tetragonal SrHg₂Sn₂ in No. 139 / HSE06 / volume 28.5 A^3/atom
orthorhombic ordered Sc₀.₅Ga₀.₅N in No. 26 / rev-vdW-DF2 / volume 12.9 A^3/atom
Y3LuCo4C4 in I-42m / HSE06 (remark: doubtful) / volume 15.5 A^3/atom
trigonal SnBi₄S₇ in No. 164 / rVV10 / calculated direct band gap 0.513 eV
trigonal GaAl₂As₃ in No. 156, under biaxial strain of -1% in the (101̄0) plane / PBEsol / lowest zone-center optical phonon frequency (negative if imaginary) 56.87 cm⁻¹ / average lattice thermal conductivity at room temperature 37.87 W/(m K) / basal-plane (⊥ c) lattice thermal conductivity at room temperature 40.79 W/(m K) / lattice thermal conductivity parallel to c (300 K) 32.03 W/(m K) / orientation-averaged phonon thermal conductivity at room temperature for isotopically pure material 38.18 W/(m K)
tetragonal Ga₂AlP₂As in No. 119, under biaxial strain of -1.5% in the (001) plane / GFN1-xTB (tight binding) / E_strain 3.247 meV atom⁻¹ / mean in-plane stress (negative in compression) -1.558 GPa
Tl3OI in Pm-3m / SevenNet-0 (machine-learned potential) / formation energy -0.55 eV per atom
SrRuZn in P-6m2 / HSEsol (remark: doubtful: it relaxed to a cell whose proportions differ from the given one's by over 8%; without LO-TO splitting) / top zone-centre optical mode 225 cm⁻¹
cubic HfRu₃B in No. 221 / MACE-MPA-0 (machine-learned potential) / lowest zone-center optical phonon frequency (negative if imaginary) 104.7 cm⁻¹
monoclinic AgAuCl₄ in No. 15, under biaxial strain of -2% in the (001) plane / rVV10 / volume 24.1 A^3/atom; vs experimental value: unstrained AgAuCl4 (C2/c): volume = 24.88 Å³/atom (diffraction)
monoclinic In₂S₃ in No. 12, same cell size and shape as Sn₂S₃ / HSE06 / calculated direct band gap 1.888 eV; vs experimental value: unstrained In2S3 (β, I41/amd): smallest direct gap = 2.0 eV (300 K, optical)
orthorhombic Sc₃GaSi₂ in No. 71 / HSE06 / density of electronic states g(E) within roughly 0.4 eV on either side of the Fermi level 0.388 states/eV per atom / max. Γ phonon freq. (computed cell) 342.6 cm⁻¹
orthorhombic Zr₆Ta₃Ir₂Rh in No. 65, under biaxial strain of +2.25% in the (100) plane / SG4 / volume 18.9 A^3/atom
AlGa4N5 in I4/m / PBEsol / low-frequency dielectric constant 43.1
rhombohedral Ca₂Pd₃Zn in No. 166 / HSE06 (remark: without LO-TO splitting) / top zone-centre optical mode 228 cm⁻¹
Fe3NiB2 in Fmm2 / vdW-DF (remark: doubtful: it includes the strain energy of another functional's geometry) / formation energy -0.21 eV per atom
rhombohedral KHfTe₂ in No. 160 / MACE-MPA-0 (machine-learned potential) / max. Γ phonon freq. (computed cell) 146.1 cm⁻¹
tetragonal Ni₇Al in No. 139, under biaxial strain of +1.5% in the (100) plane / r2SCAN / net magnetization 0.48 μB per atom
hexagonal Hf₆PtAl₂ in No. 189, at a pressure of 4 GPa / PET-MAD-S 1.6 (machine-learned potential) (remark: without LO-TO splitting) / top zone-centre optical mode 325 cm⁻¹
trigonal Ta₂C in No. 162 / r2SCAN / lowest zone-center optical phonon frequency (negative if imaginary) 115.2 cm⁻¹
monoclinic MgNb₂O₆ in No. 14 / r²SCAN+D3(BJ) / calculated direct band gap 3.465 eV; vs experimental value: MgNb2O6 (Pbcn): optical gap = 4.2 eV (single crystal, 15 K, optical absorption edge)
Mo2S3Se in Pm / rVV10 / volume 19.2 A^3/atom
orthorhombic ordered GeS₀.₅Te₀.₅ in No. 31 / rVV10 / lowest zone-center optical phonon frequency (negative if imaginary) 25.13 cm⁻¹
BeO in P63/m / HSE06 / calculated E_gap 8.26 eV; vs experimental value: BeO (wurtzite, P63mc): band gap = 10.59 eV
rhombohedral ordered Cs₁.₅Li₁.₅P in No. 166 / BLYP / volume 34.8 A^3/atom
SrAgAsO4 in Cmcm / MACE-MPA-0 (machine-learned potential) / volume 15.9 A^3/atom
Be2Cd2ZnHgS6 in Cm / vdW-DF-cx+U / mh* (harmonic average over directions) 0.412 m_e
AlIn6GaN8 in P3m1 / r2SCAN (remark: without LO-TO splitting) / top zone-centre optical mode 773 cm⁻¹
W7Ru in C2/m / AM05 (remark: doubtful: it includes the strain energy of another functional's geometry) / formation energy 0.10 eV per atom
InAl5As3Bi3 in P3m1, on the lattice of InAl5As3Sb3 / SevenNet-l3i5 (machine-learned potential) / lowest zone-center optical phonon frequency (negative if imaginary) 18.28 cm⁻¹
tetragonal MgMoIr₂ in No. 123 / PET-OMat-S (machine-learned potential) (remark: without LO-TO splitting) / top zone-centre optical mode 308 cm⁻¹
cubic InPd₂Cu in No. 225 / PBEsol / volume 15.0 A^3/atom